Calculated properties

Calculations on Ti$_3$Te$_4$ (P6$_3$/m, no. 176) with r²SCAN+rVV10 yield a net magnetic moment μ of 0.07 μ_B/atom.

With hybrid DFT (HSE06), we obtain for beta-BiI (C2/m) a calculated band gap of 1.25 eV. In experiments on it, the band gap is 0.09 eV (ARPES).

With DFT (r2SCAN), we obtain for Ag2AuF (P4/mmm) an Ag 4d orbital occupancy per atom of 9.9, a silver 4d band centre (filled states only, Fermi level at zero) of -3.87 eV, an Au 5d orbital occupancy per atom of 9.8, a gold 5d band centre (filled states only, Fermi level at zero) of -4.20 eV, a F 2p orbital occupancy per atom of 5.7 and a fluorine 2p band centre (filled states only, Fermi level at zero) of -4.97 eV.

With DFT (r2SCAN), we obtain for Sc$_3$Zn$_4$Ga$_2$ (C2/m, no. 12) a magnetization of 0.071 T and a spin polarization P at the Fermi energy of 9 %.